DFT results

Q: What does r²SCAN give for Zr3AlN (Cmcm, orthorhombic)?
A: The a is 3.372 Å, the cell length b is 11.55 Å, the cell parameter along the c axis is 8.987 Å, the crystallographic density Dx is 5.973 g/cm^3, the mean NN distance is 2.395 Å and the smallest first-neighbour distance of nitrogen is 2.264 Å.
In experiments on it, a = 3.369, b = 11.498, c = 8.982 Å (single crystal, single-crystal X-ray diffraction, on the paper's own axes).

Q: What does r²SCAN give for Cr8Ru (I4/mmm) (-1.5% biaxial strain in the (001) plane)?
A: The a is 8.421 Å, the cell parameter along the c axis is 2.873 Å, the crystallographic density Dx is 8.428 g/cm^3, the mean NN distance is 2.398 Å, the smallest first-neighbour distance of ruthenium is 2.509 Å and the longest Ru–neighbour distance in the first coordination sphere is 2.873 Å.

Q: What does r²SCAN give for Li12As2BiP (Imm2)?
A: The a is 4.417 Å, the cell length b is 15.78 Å, the cell parameter along the c axis is 7.666 Å, the crystallographic density Dx is 2.941 g/cm^3, the mean NN distance is 2.550 Å and the smallest first-neighbour distance of bismuth is 2.650 Å.

Q: What does r2SCAN+D3(BJ) give for C18H10Cl2O2S2 (P-1) (at 4.5 GPa)?
A: The a is 3.498 Å, the cell length b is 8.340 Å, the cell parameter along the c axis is 10.81 Å, the crystallographic density Dx is 2.082 g/cm^3, the mean NN distance is 1.262 Å and the smallest first-neighbour distance of carbon is 1.075 Å.
Experiment gives C18H10Cl2O2S2 (P-1) a = 3.861, b = 8.825, c = 11.232 Å (single crystal, 130 K, single-crystal X-ray diffraction, on the paper's own axes).

Task: estimate the PBEsol result for NiBiF5 (C2/c, monoclinic) (parallel spin configuration).
Answer: a 9.123 Å, cell length b 6.616 Å, cell parameter along the c axis 7.696 Å, crystallographic density Dx 5.719 g/cm^3 and mean NN distance 2.015 Å

Q: What does r²SCAN give for TiWAlC (P-6m2) (-1% uniaxial strain along [1-100])?
A: The a is 2.988 Å, the cell parameter along the c axis is 13.68 Å, the crystallographic density Dx is 8.447 g/cm^3, the mean NN distance is 2.273 Å, the smallest first-neighbour distance of tungsten is 2.119 Å and the longest W–neighbour distance in the first coordination sphere is 2.127 Å.

Q: What does r²SCAN give for Mg3CoO4 (Cmmm, orthorhombic) (remark: doubtful: the run may have ended in a false, metastable or unconverged electronic or spin state)?
A: The a is 5.917 Å, the cell length b is 8.543 Å and the cell parameter along the c axis is 2.961 Å.

Q: What does r²SCAN give for RuPd2NiSi4 (Pm) (+0.5% uniaxial strain along [010])?
A: The a is 5.560 Å, the cell length b is 3.164 Å, the cell parameter along the c axis is 6.237 Å, the crystallographic density Dx is 7.338 g/cm^3, the mean NN distance is 2.380 Å and the smallest first-neighbour distance of ruthenium is 2.425 Å.